Computed values

| Formula | Space group | Case | Functional | Remark | Result | measured |
|---|---|---|---|---|---|---|
| NaInI4 | I-4 | - | HSE06 | - | formation energy from the elements -0.97 eV/atom | - |
| tetragonal Hg₃Pb₂Te₅ | I4̄m2 | - | PBEsol | without LO-TO splitting | ω_max(Γ) 129 cm-1 | - |
| CsKGe2F6 | Pm | - | PBE0-1/3+SOC | - | volume per atom 21.7 Å³ per atom | - |
| hexagonal GaTi₃ | P6₃/mmc | on the lattice of Ti3Sn | PBEsol+DMFT | - | largest local d moment surviving at long times in the paramagnet 0.215 μ_B; largest instantaneous d-shell magnetic moment 1.679 μ_B; quasiparticle mass renormalization 1.281 | - |
| tetragonal Ba₂SeH₂ | I4/mmm | - | PBEsol | - | theoretical band-gap energy 1.99 eV | - |
| rhombohedral ZnSc₂O₄ | R3m | at 8 GPa | r2SCAN | - | volume per atom 11.7 Å³ per atom | - |
| TiPdPtAu | I-4m2 | - | optPBE-vdW | - | N(E) within ~0.2 eV of EF 0.415 states/eV per atom; Fermi velocity averaged over the Fermi surface 4.552 10⁵ m/s; Drude plasma energy ħω_p averaged over directions 4.072 eV; ab-plane unscreened plasma frequency 3.715 eV; c-axis Drude plasma frequency 4.704 eV; directionally averaged resistivity–mean free path product 15.34 10⁻¹⁶ Ω m² | - |
| orthorhombic Ga₂S₃ | Fddd | - | r2SCAN | doubtful | orientationally averaged electronic relative permittivity εr,∞ 8.228; direction-averaged n(0) 2.868 | Ga2S3 (γ, F-43m): electronic permittivity = 5.8 (298 K, infrared reflectivity) |
| monoclinic GaTlMg₂Li₂O₆ | C2 | +1.5% biaxial strain in the (001) plane | HSE06 | - | theoretical band-gap energy 3.00 eV | - |
| trigonal YAsO₂S | P3m1 | - | MACE-MPA-0+D3(BJ) (machine-learned potential) | - | formation energy from the elements -1.97 eV/atom | - |
| LaScO3 | R-3 | - | B3PW91 | - | theoretical smallest direct gap 6.048 eV | LaScO3 (Pnma): band gap = 6.0 eV (onset of optical conductivity) |
| rhombohedral CsN₃ | R3̄m | - | HSE06 | - | theoretical band-gap energy 4.90 eV | - |
| rhombohedral Al₂Ga₃As₄Sb | R3m | - | TM | doubtful: the cell isn't fully relaxed | formation energy from the elements -0.28 eV/atom | - |
| Na3TeF | Pm-3m | +1.2% uniaxial strain along [111] | r2SCAN | - | volume per atom 20.5 Å³ per atom | - |
| orthorhombic Cd₂OSe | Pnma | - | r2SCAN | - | volume per atom 20.3 Å³ per atom | - |
| rhombohedral AuYO₂ | R3̄m | - | PBEsol | - | εs 11.9 | - |
| tetragonal In₃Co₂Ni | P4/mmm | - | PET-OMat-S (machine-learned potential) | - | volume per atom 15.4 Å³ per atom | - |
| orthorhombic SnGaAg₂Sr | Imm2 | - | r2SCAN | - | theoretical band-gap energy 0.00 eV | - |
| tetragonal CdZn₂Sc₃ | P4/mmm | - | vdW-DF2 | - | theoretical band-gap energy 0.00 eV | - |
| tetragonal MgCaGe | P4/nmm | - | HSE06 | - | formation energy from the elements -0.59 eV/atom | - |
| rhombohedral ZrMgN₂ | R3̄m | - | B3PW91 | - | volume per atom 11.4 Å³ per atom | - |
| Pd4Ag3Au | R-3m | - | SevenNet-l3i5 (machine-learned potential) | - | single-crystal elastic constant C44 36.30 GPa; highest zone-center phonon frequency of the computed cell 176.8 cm-1; alloy formation enthalpy from the R3̄m parent compounds PdAg and PdAu -14.98 meV atom⁻¹; isotropic Poisson ratio (VRH) 0.362; polycrystalline longitudinal sound velocity 4.053 km/s; speed of sound (shear waves, polycrystal) 1.887 km/s | - |
| trigonal Sc₆O | P3̄1m | at 1 GPa | r2SCAN | - | N(E) within ~0.2 eV of EF 1.419 states/eV per atom | - |
| monoclinic HgTi₂Cl₄ | C2/m | at 2 GPa | r2SCAN+rVV10 | - | cell parameter a 17.01 Å; lattice constant b 3.176 Å; cell length c 5.759 Å; theoretical density 4.681 g/cm^3; average nearest-neighbor distance 2.545 Å | - |